First-principles data

* In₃Ga₂AlSb₆ in No. 156: PET-MAD-S 1.6 (machine-learned potential) (remark: without LO-TO splitting) ω_max(Γ) 313 1/cm
* GeO2 in P1: DFT-r2SCAN (remark: without LO-TO splitting) ω_max(Γ) 1009 1/cm; vs measured: GeO2 (rutile-type, P42/mnm): highest zone-centre phonon 873 cm⁻¹ (300 K, micro-Raman spectroscopy)
* WTa2Mo6 in P-31m: PET-OMat-S (machine-learned potential) (remark: without LO-TO splitting) ω_max(Γ) 229 1/cm
* Cu₂SiSe₃ in No. 44, under 1 GPa pressure: DFT-r2SCAN (remark: without LO-TO splitting) ω_max(Γ) 434 1/cm
* FePb₂ in No. 136: DFT-HSE06 (remark: not the ground state; without LO-TO splitting) ω_max(Γ) 214 1/cm
* B₃PAsSb in No. 44, under 3 GPa pressure: DFT-r2SCAN (remark: without LO-TO splitting) ω_max(Γ) 747 1/cm
* Y2Ga2AlN5 in R-3m: PET-OMat-S (machine-learned potential) (remark: without LO-TO splitting) ω_max(Γ) 648 1/cm
* beta-hafnium molybdate: DFT-PBEsol (remark: without LO-TO splitting) ω_max(Γ) 1004 1/cm
* Na₂HgSiS₃Te in No. 8, in the unit cell of Ag₂HgSiS₃Te: MACE-MPA-0 (machine-learned potential) (remark: without LO-TO splitting) ω_max(Γ) 516 1/cm
* PdAuAgIn in No. 119, biaxially strained by -1.2% in the (100) plane: DFT-r2SCAN (remark: without LO-TO splitting) ω_max(Γ) 164 1/cm
* Ta₅Pt₂ in No. 139: SevenNet-0 (machine-learned potential) (remark: without LO-TO splitting) ω_max(Γ) 143 1/cm
* LaAu₂Al in No. 166: PET-OMat-S (machine-learned potential) (remark: doubtful: it relaxed to a cell whose proportions differ from the given one's by over 8%; without LO-TO splitting) ω_max(Γ) 243 1/cm
* Zr₂TiCu in No. 123, biaxially strained by +3% in the (100) plane: DFT-PBEsol (remark: without LO-TO splitting) ω_max(Γ) 216 1/cm
* sodium ozonide in No. 44: DFT-r2SCAN (remark: without LO-TO splitting) ω_max(Γ) 1095 1/cm
* Cs2CoS2F in P-3m1, +2.25% uniaxial strain along [0001]: DFT-PBEsol (remark: without LO-TO splitting) ω_max(Γ) 332 1/cm
* Ca3PbF8 in Pm-3m, +1.6% biaxial strain in the (001) plane: DFT-r2SCAN (remark: without LO-TO splitting) ω_max(Γ) 388 1/cm
* copper(II) metavanadate in No. 2, uniaxial strain ∥ [001]: -0.5%: DFT-r2SCAN (remark: without LO-TO splitting) ω_max(Γ) 960 1/cm
* Ca₂LaBiO₆ in No. 12: MACE-MPA-0 (machine-learned potential) (remark: without LO-TO splitting) ω_max(Γ) 618 1/cm
* TaNb₂W₂Mo in No. 38: PET-OMAD-S (machine-learned potential) (remark: without LO-TO splitting) ω_max(Γ) 253 1/cm
* ZrGaGe₂ in No. 139: DFT-r2SCAN (remark: without LO-TO splitting) ω_max(Γ) 203 1/cm
* TiNb₂Si₂C₅ in No. 156: DFT-PBEsol (remark: without LO-TO splitting) ω_max(Γ) 778 1/cm
* ordered Cd₀.₇₅Zn₀.₂₅O in No. 215, ε_biax = +1% in the (110) plane, all other strains zero: DFT-r2SCAN (remark: without LO-TO splitting) ω_max(Γ) 492 1/cm
* MgScZnNi in No. 216: DFT-PBEsol (remark: without LO-TO splitting) ω_max(Γ) 280 1/cm
* zirconium(IV) silicate in No. 186: GAM (remark: without LO-TO splitting) ω_max(Γ) 1083 1/cm; vs measured: ZrSiO4 (zircon, tetragonal, I41/amd): highest zone-centre phonon 1008 cm⁻¹ (Raman spectroscopy)
* MgPt₄PdSb in No. 123: DFT-PBEsol (remark: without LO-TO splitting) ω_max(Γ) 277 1/cm
* CdSn₃Se₄ in No. 123, +1.5% [100]/[001] shear strain: PET-OMat-S (machine-learned potential) (remark: without LO-TO splitting) ω_max(Γ) 140 1/cm
* ordered Mg₀.₇₅Cd₀.₂₅O in No. 44: MACE-MPA-0 (machine-learned potential) (remark: without LO-TO splitting) ω_max(Γ) 564 1/cm
* MgF2 in Fd-3m: DFT-r2SCAN (remark: without LO-TO splitting) ω_max(Γ) 642 1/cm; vs measured: MgF2 (rutile, P42/mnm): highest zone-centre phonon 511.2 cm⁻¹ (single crystal, 300 K, Raman spectroscopy)
* HfZrTiSe₆ in No. 156: r2SCAN+D3(BJ) (remark: without LO-TO splitting) ω_max(Γ) 281 1/cm
* Ga6AsSb5 in Pmm2: PET-MAD-S 1.6 (machine-learned potential) (remark: without LO-TO splitting) ω_max(Γ) 246 1/cm
* tetrapalladium sulfide in No. 114: DFT-r2SCAN (remark: without LO-TO splitting) ω_max(Γ) 313 1/cm
* Ca2AsP7 in P1: DFT-PBEsol (remark: without LO-TO splitting) ω_max(Γ) 468 1/cm